Within DFT (PBEsol), the (11-20) surface plane of La2IrAgSb2 in R3m (9.5 Å film) is found to have an IP of 3.68 eV. A nanosheet of InTe in P6_3/mmc (1 layer) was studied in PW91, where its IP equals 5.48 eV. The (11-20) surface plane of TiO2 in P6_222 (6.7 Å film) was studied in DFT (PBEsol), where its IP equals 6.88 eV. Experiment gives TiO2 (phase not stated) an ionisation energy of 7.3 eV. Within revPBE, the (11-20) surface plane of NaNbO2 in P6_3/mmc (4.5 Å film) is found to have an IP of 2.02 eV. Within DFT (PBE), the (110) surface of ZnO in F-43m (4.9 Å film) is found to have an IP of 5.89 eV. In the lab, ZnO (P63mc) shows an ionisation energy of 7.92 eV. Within DFT (PBEsol), a nanosheet of AlB3N4 is found to have an IP of 5.66 eV. Within r2SCAN+rVV10, a sheet of alpha-PbO in P4/nmm (2 layers) is found to have an IP of 4.48 eV. Within DFT (PBE), the (110) surface plane of chalcopyrite CuGaSe2 (4.0 Å film) is found to have an IP of 5.57 eV. Within DFT (PBEsol), the (100) surface plane of ordered CdSe0.5Te0.5 in P4/nmm (4.2 Å film) is found to have an IP of 4.66 eV. The (11-20) surface plane of ordered InP0.5Sb0.5 in P3m1 (8.9 Å film) was studied in DFT-LDA, where its IP equals 5.16 eV. Within PBE+D3(BJ), a nanosheet of Sb2Se2Te in R3m (1 layer) (remark: doubtful) is found to have an IP of 5.43 eV. The (001) surface plane of beta-NbNO (10.2 Å film) was studied in DFT-LDA, where its IP equals 7.18 eV. Within r2SCAN meta-GGA, a nanosheet of hexagonal GaTe in P6_3/mmc (2 layers) is found to have an IP of 5.14 eV. In experiments on GaTe (C2/m), the ionisation energy is 4.95 eV. The (110) surface of chalcopyrite MgSiN2 in I-42d (4.9 Å film) was studied in DFT (PBE), where its IP equals 4.99 eV. The (111) surface of diamond cubic Si in Fd-3m (6.3 Å film, hydrogen-capped) was studied in PW91, where its IP equals 5.00 eV. Within DFT (PBEsol), the (010) surface plane of Ca3MnO4 in C2/m (6.6 Å film) is found to have an IP of 2.34 eV. Within r2SCAN meta-GGA, a nanosheet of ordered AlTe0.25Se0.25S0.5 (remark: doubtful) is found to have an IP of 5.66 eV. Within HSEsol, the (10-11) surface plane of ilmenite TiFeO3 (8.3 Å film) (remark: doubtful: this k-mesh is coarse for a metal) is found to have an IP of 5.24 eV. Within r2SCAN meta-GGA, the (010) surface of Al2GeSiO7 in Cm (3.9 Å film) is found to have an IP of 5.96 eV. The (100) surface of Sc3In2N5 in C2/m (9.3 Å film) was studied in DFT-LDA, where its IP equals 3.78 eV. Within DFT-LDA, the (100) surface plane of ordered Sn0.25Si0.75 in P2/m (11.4 Å film, hydrogen-capped) is found to have an IP of 4.58 eV. Within DFT (PBEsol), the (11-20) surface plane of wurtzite MgO in P6_3mc (5.0 Å film) is found to have an IP of 5.43 eV. Experiment gives MgO (Fm-3m) an ionisation energy of 9.1 eV (UPS). Within DFT (PBEsol), the (010) surface of RbCuBr3 in Pbcn (6.1 Å film) (remark: not the ground state) is found to have an IP of 4.91 eV. Within rev-vdW-DF2, a nanosheet of WS2 in P6_3/mmc (2 layers) is found to have an IP of 5.49 eV. As measured, WS2 (R3m) has an ionisation energy of 5.74 eV (film, 1 layer). A nanosheet of GeTiO3 in R-3 (1 layer) was studied in DFT-LDA, where its IP equals 5.80 eV. The (11-20) surface plane of ordered Mg0.5Zn0.5O in R3m (8.0 Å film) was studied in r2SCAN meta-GGA, where its IP equals 5.57 eV. The (10-10) surface of 2H-SiC in P63mc (16.1 Å film, hydrogen-capped) was studied in PBE+D3(BJ), where its IP equals 4.93 eV. The (010) surface of HgZn3S4 in Cm (7.9 Å film) was studied in PBEsol+D3(BJ), where its IP equals 5.94 eV. Within HSE06@PBE, the (100) surface plane of In2GaP3 in Imm2 (8.1 Å film) is found to have an IP of 5.67 eV. The (10-10) surface plane of wurtzite Si0.5Ge0.5 in P6_3mc (10.2 Å film, hydrogen-capped) was studied in r2SCAN meta-GGA, where its IP equals 4.52 eV. The (100) surface plane of ordered Mg0.5Zn0.5F2 in Cmmm (13.4 Å film) was studied in DFT (PBE), where its IP equals 8.99 eV. A sheet of SnGeSe4 in P2/m (4 layers) was studied in PBE+D3, where its IP equals 5.68 eV.